{"formula": "WZ AlAs", "xc": "PET-MAD-S 1.6+D3(BJ) (machine-learned potential)", "G_VRH [GPa]": 39.91, "polycrystalline Young's modulus (Hill) [GPa]": 100.9, "c11 [GPa]": 131.3, "c12 [GPa]": 48.79, "c13 [GPa]": 32.75, "c33 [GPa]": 151.5, "experiment": "AlAs (F-43m): shear modulus 42.4 GPa, Young's modulus 116 GPa"}
{"formula": "KRbTe3", "sg": "#36", "xc": "MACE-MPA-0 (machine-learned potential)", "G_VRH [GPa]": 5.75, "polycrystalline Young's modulus (Hill) [GPa]": 14.98, "ν_VRH": 0.302, "longitudinal wave speed c_L in a polycrystal [km/s]": 2.268, "S-wave velocity of the polycrystalline material [km/s]": 1.208, "elastic Debye temperature θ_D [K]": 114.9}
{"formula": "Ni5Co3Si8", "sg": "#6", "xc": "GFN1-xTB (tight binding)", "G_VRH [GPa]": 50.93, "polycrystalline Young's modulus (Hill) [GPa]": 133.7, "ν_VRH": 0.313, "longitudinal wave speed c_L in a polycrystal [km/s]": 5.838, "S-wave velocity of the polycrystalline material [km/s]": 3.046, "elastic Debye temperature θ_D [K]": 430.0}
{"formula": "In2NAs", "sg": "#115", "xc": "PET-OMAD-S (machine-learned potential)", "G_VRH [GPa]": 32.64, "polycrystalline Young's modulus (Hill) [GPa]": 86.42, "c11 [GPa]": 141.9, "c12 [GPa]": 38.54, "c13 [GPa]": 65.19, "c33 [GPa]": 113.5}
{"formula": "Cd2HgS2Se", "sg": "#156", "xc": "GGA-PBE", "remark": "doubtful", "G_VRH [GPa]": 14.33, "polycrystalline Young's modulus (Hill) [GPa]": 39.18, "c11 [GPa]": 72.93, "c12 [GPa]": 40.81, "c13 [GPa]": 33.76, "c33 [GPa]": 79.59}
{"formula": "cubic perovskite SnMgO3", "xc": "GGA-PBEsol", "G_VRH [GPa]": 70.72, "polycrystalline Young's modulus (Hill) [GPa]": 183.8, "c11 [GPa]": 305.9, "c12 [GPa]": 75.82, "c44 [GPa]": 50.51}
{"formula": "Zr2CoRuNi2Si4", "sg": "C222", "xc": "PET-OMat-S (machine-learned potential)", "G_VRH [GPa]": 79.73, "polycrystalline Young's modulus (Hill) [GPa]": 207.1}
{"formula": "Co2CdO3", "sg": "#12", "xc": "PET-OMat-S (machine-learned potential)", "remark": "doubtful", "G_VRH [GPa]": 56.97, "polycrystalline Young's modulus (Hill) [GPa]": 151.2, "ν_VRH": 0.327, "longitudinal wave speed c_L in a polycrystal [km/s]": 5.645, "S-wave velocity of the polycrystalline material [km/s]": 2.861, "elastic Debye temperature θ_D [K]": 428.5}
{"formula": "Sc2Se2Te", "sg": "I-4m2", "xc": "RPBE", "remark": "doubtful: the cell is unstable against strain in DFT", "G_VRH [GPa]": 15.42, "polycrystalline Young's modulus (Hill) [GPa]": 41.74, "c11 [GPa]": 66.81, "c12 [GPa]": 30.80, "c13 [GPa]": 36.33, "c33 [GPa]": 94.44}
{"formula": "WTa2N3", "sg": "#143", "xc": "MACE-MPA-0 (machine-learned potential)", "G_VRH [GPa]": 74.00, "polycrystalline Young's modulus (Hill) [GPa]": 204.6, "c11 [GPa]": 411.7, "c12 [GPa]": 293.2, "c13 [GPa]": 203.4, "c33 [GPa]": 398.3}
{"formula": "Ga2CrMn", "sg": "#225", "xc": "MACE-MPA-0 (machine-learned potential)", "G_VRH [GPa]": 24.47, "polycrystalline Young's modulus (Hill) [GPa]": 67.42, "c11 [GPa]": 96.85, "c12 [GPa]": 89.39, "c44 [GPa]": 64.78, "ν_VRH": 0.378}
{"formula": "Ti2CaBaO6", "sg": "#225", "xc": "GGA-PBE", "G_VRH [GPa]": 106.1, "polycrystalline Young's modulus (Hill) [GPa]": 263.0, "c11 [GPa]": 301.6, "c12 [GPa]": 101.6, "c44 [GPa]": 110.4}
{"formula": "Ni", "xc": "SevenNet-0 (machine-learned potential)", "G_VRH [GPa]": 83.35, "polycrystalline Young's modulus (Hill) [GPa]": 222.6, "c11 [GPa]": 292.3, "c12 [GPa]": 191.7, "c44 [GPa]": 116.9, "ν_VRH": 0.335, "experiment": "shear modulus 80 GPa, Young's modulus 210 GPa (fcc), C11 250 GPa (298 K), C12 153 GPa (fcc, 300 K), C44 118.5 GPa (single crystal, 298 K, demagnetised), Poisson's ratio 0.31 (polycrystal, 295 K)"}
{"formula": "ordered CdS0.5Te0.5", "sg": "#156", "xc": "Stillinger-Weber (force field)", "G_VRH [GPa]": 26.17, "polycrystalline Young's modulus (Hill) [GPa]": 66.59, "c11 [GPa]": 81.09, "c12 [GPa]": 31.33, "c13 [GPa]": 29.95, "c33 [GPa]": 94.61}
{"formula": "Pd6FeMn", "sg": "#225", "xc": "PET-OMat-S (machine-learned potential)", "G_VRH [GPa]": 60.71, "polycrystalline Young's modulus (Hill) [GPa]": 160.9, "c11 [GPa]": 197.5, "c12 [GPa]": 130.8, "c44 [GPa]": 90.64, "ν_VRH": 0.325}
{"formula": "InScLaN3", "sg": "#44", "xc": "GGA-PBEsol", "G_VRH [GPa]": 36.42, "polycrystalline Young's modulus (Hill) [GPa]": 97.85, "ν_VRH": 0.344, "longitudinal wave speed c_L in a polycrystal [km/s]": 4.844, "S-wave velocity of the polycrystalline material [km/s]": 2.365}